Calculated properties

MACE-MPA-0 (machine-learned potential) run on cubic AgPb in Pm-3m, no. 221 finished: average volume per atom = 24.8 Å³/atom
DFT (PBEsol) run on orthorhombic AlAs3Ga2 in Imm2, no. 44, +0.8% biaxial strain in the (001) plane finished: average volume per atom = 23.2 Å³/atom
PET-MAD-S 1.6 (machine-learned potential) run on TiMoIr3Co3 in P-4m2, +1% biaxial strain in the (001) plane finished: average volume per atom = 13.1 Å³/atom
PET-OMat-S (machine-learned potential) run on hexagonal CoLi6Pb2 in P-62m, no. 189 finished: average volume per atom = 18.7 Å³/atom
r2SCAN+D3(BJ) run on wurtzite CdTe finished: average volume per atom = 34.6 Å³/atom [observed: CdTe (F-43m): volume = 34.01 Å³/atom (diffraction)]
MACE-MPA-0+D3(BJ) (machine-learned potential) run on rhombohedral BiSb3Se2Te4 in R3m, no. 160 finished: average volume per atom = 30.3 Å³/atom
DFT (PBE) run on GeO2 in Fddd finished: average volume per atom = 17.2 Å³/atom [observed: GeO2 (P42/mnm): volume = 9.20 Å³/atom (diffraction)]
DFT (PBEsol) run on cubic In in Im-3m, no. 229, +2% uniaxial strain along [111] finished: average volume per atom = 26.1 Å³/atom [observed: unstrained In (I4/mmm): volume = 25.49 Å³/atom (diffraction)]
PW91 run on CdSnS2 in P4/mmm finished: average volume per atom = 22.7 Å³/atom
DFT-LDA run on cubic Au in Fm-3m, no. 225 finished: average volume per atom = 16.5 Å³/atom [observed: volume = 16.96 Å³/atom (diffraction)]
MACE-MPA-0 (machine-learned potential) run on MnCoPd6 in P4/mmm finished: average volume per atom = 15.0 Å³/atom
PET-MAD-S 1.6+D3(BJ) (machine-learned potential) run on Se in P3121 (remark: doubtful: it relaxed to a cell whose proportions differ from the given one's by over 8%) finished: average volume per atom = 27.6 Å³/atom [observed: volume = 26.10 Å³/atom (diffraction)]
DFT (PBE) run on rhombohedral CsLiNb2Se6 in R32, no. 155 finished: average volume per atom = 25.4 Å³/atom
DFT-LDA run on As in Pm-3m finished: average volume per atom = 19.2 Å³/atom [observed: As (R-3m): volume = 21.53 Å³/atom (diffraction)]
PET-MAD-S 1.6 (machine-learned potential) run on PbCdSe2 in R-3m finished: average volume per atom = 26.1 Å³/atom
r2SCAN+D3(BJ) run on KLiTe in P4/nmm, +3% biaxial strain in the (001) plane finished: average volume per atom = 30.2 Å³/atom [observed: unstrained KLiTe (P4/nmm): volume = 30.12 Å³/atom (diffraction)]
SCAN run on tetragonal BaO2 in I4/mmm, no. 139 finished: average volume per atom = 16.5 Å³/atom [observed: volume = 16.33 Å³/atom (diffraction)]
MACE-MPA-0 (machine-learned potential) run on rhombohedral LiNaNb2O6 in R3, no. 146 finished: average volume per atom = 12.0 Å³/atom
DFT (PBE) run on tetragonal CSi6Sn in P-42m, no. 111, -1% biaxial strain in the (001) plane finished: average volume per atom = 18.8 Å³/atom
DFT (PBE) run on cubic CoF6Zr in Fm-3m, no. 225 finished: average volume per atom = 16.8 Å³/atom [observed: volume = 15.93 Å³/atom (diffraction)]
DFT-LDA run on MgZn2O3 in P63mc finished: average volume per atom = 11.6 Å³/atom
PET-MAD-S 1.6 (machine-learned potential) run on hexagonal ordered W0.5Mo0.5N in P6_3/mmc, no. 194, +3% biaxial strain in the (0001) plane finished: average volume per atom = 10.5 Å³/atom
DFT (PBE) run on rock-salt NNb finished: average volume per atom = 10.7 Å³/atom [observed: volume = 10.52 Å³/atom (diffraction)]
PBE+D3(BJ) run on TaVW2S8 in Pmm2 finished: average volume per atom = 17.6 Å³/atom